compound & space group & system & expt. & theory & remark & calculated band gap [eV] \\
\hline
IrNi₂Si₆ & No. 164 & - & - & PW91 & - & 0.0 \\
rutile TiO₂ & No. 136 & -0.75% uniaxial strain along [001] & unstrained TiO2 (rutile, P42/mnm): band gap 3.05 eV (298 K) & WC & - & 1.8 \\
Ag2CuSn & P3m1 & - & - & WC & - & 0.0 \\
In₂AlN₂As & No. 6 & +1.6% biaxial strain in the (010) plane & - & revPBE & - & 0.0 \\
SiGe & No. 53 & - & Si0.5Ge0.5 (alloy, amorphous): optical gap 1.43 eV (film, hydrogenated a-Si,Ge:H, about 50 at.% Ge, magnetron sputtered, Tauc plot) & HSE & - & 1.0 \\
VS₂ & - & atomically thin sheet, on the lattice of VSe2 & - & GGA-PBE & doubtful: the gap is so narrow that the bands may be crossed or inverted & 0.0 \\
SiC & Cm & - & SiC (6H, P63mc): band gap 2.86 eV (298 K, indirect) & HSE06@PBE & - & 1.6 \\
KY₂AgO₄ & No. 12 & -2.4% biaxial strain in the (010) plane, other dimensions held & - & GGA-PBE & - & 2.3 \\
SbPO₅ & No. 15 & +3.6% shear strain between [010] and [100] & - & LDA & - & 3.0 \\
AuI & No. 138 & - & - & LDA & - & 0.9 \\
HfNb3N4 & R-3m & at 8 GPa & - & GGA-PBEsol & - & 0.0 \\
Lu2Si2O7 & Fd-3m & +1% uniaxial strain along [110], other dimensions held & unstrained Lu2Si2O7 (C2/m): optical gap 7.15 eV (10 K, exciton peak in synchrotron VUV luminescence excitation) & HSE06@PBE & - & 7.1 \\
SrAs2O6 & P-31m & - & - & HSE06@PBE & - & 5.3 \\
LuTaS₂Se₂ & - & atomically thin sheet, +0.5% biaxial strain in its plane & - & RPBE & doubtful: so small a gap may close between the k-points & 0.1 \\
InGa₃Se₃S & No. 156 & +1% uniaxial strain along [0001] & - & PBE+D3(BJ) & - & 0.9 \\
Ti₂GeO₆ & No. 21 & +2.4% uniaxial strain along [100], other dimensions held & - & HSEsol & - & 5.3 \\
In₃GaSe₂S₂ & No. 156 & -3% biaxial strain in the (0001) plane, other dimensions held & - & HSE06@PBE & - & 1.7 \\
hexagonal Rb₃Sb & - & - & Rb3Sb (cubic): band gap 1.0 eV (p-type photocathode) & PBE0@PBE & - & 1.3 \\
K₃VO₄ & No. 121 & - & - & revPBE & - & 3.9 \\
W₂Mo₂S₇Se & No. 8 & +1.2% biaxial strain in the (100) plane & - & GFN1-xTB (tight binding) & - & 1.3 \\
SiO₂ & No. 70 & +1% biaxial strain in the (001) plane, other dimensions held & unstrained SiO2 (amorphous): band gap 8.9 eV (approximate) & HSE06@PBE & - & 7.4 \\
HfGe₄SiN₈ & No. 160 & +1.6% biaxial strain in the (10-10) plane, other dimensions held & - & HSE06@PBE & - & 2.7 \\
TeMoO₆ & No. 99 & on the lattice of WMoO6 & - & GGA-PBEsol & - & 0.3 \\
GeSiCSn & No. 25 & at 16 GPa & - & SCAN & - & 0.0 \\